DFT results

HSE06 predicts that trigonal Ag1 Cd1 La1 Sb2 (P3m1, #156) (pressure: 4 GPa) has a computed band gap of 0.44 eV.

B1WC predicts that YSbO4 (P21/c) has a computed band gap of 3.77 eV.

HSE06 predicts that TlAsF6 (R-3) (+3% biaxial strain in the (11-20) plane, other dimensions held) has a computed band gap of 6.40 eV.

HSE06 predicts that rhombohedral F3 Li1 Pb1 (R3m, #160) has a computed band gap of 5.59 eV.

HSE06 gives Hf2PdAu (Fm-3m) a computed band gap of 0.00 eV.

LDA gives Cu2ZnSnS2Te2 (Fmm2) (at 2 GPa) a computed band gap of 0.00 eV.

LDA predicts that orthorhombic Be1 Se2 Te2 Zn3 (Pmm2, #25) has a computed band gap of 1.21 eV.

r2SCAN predicts that tetragonal Ba2 F1 In1 O3 (P4/nmm, #129) (under biaxial strain of +2% in the (001) plane, other dimensions fixed) has a computed band gap of 2.66 eV. Measurements on unstrained Ba2 F1 In1 O3 (P4/nmm) find a band gap of 4.28 eV (powder, diffuse reflectance).

HSE06 predicts that rhombohedral Hg3 Pb1 Te5 Zn1 (R3m, #160) has a computed band gap of 0.76 eV.

PBEsol+D3(BJ) predicts that monoclinic ordered AlSe0.25S0.75 (Cm, #8) has a computed band gap of 0.94 eV.

r2SCANh gives tetragonal ordered Ba0.5Ca0.5F2 (I41/amd, #141) a computed band gap of 8.38 eV.

r2SCAN+D4+SOC gives monoclinic As1 P3 Se2 Te4 (Cm, #8) a computed band gap of 0.36 eV.

RS-DDH gives orthorhombic O4 S3 Y4 (Amm2, #38) a computed band gap of 3.35 eV.

AM05 predicts that trigonal Cu1 Ni1 P2 (P-3m1, #164) has a computed band gap of 0.00 eV.

mBEEF gives hexagonal Ag4 Ga2 Sc1 Zr1 (P-6m2, #187) (lattice parameters set to ScZrPd4Ga2 values) a computed band gap of 0.00 eV.

HSE06 predicts that orthorhombic Ca2 Se3 Sn1 (Immm, #71) has a computed band gap of 1.73 eV.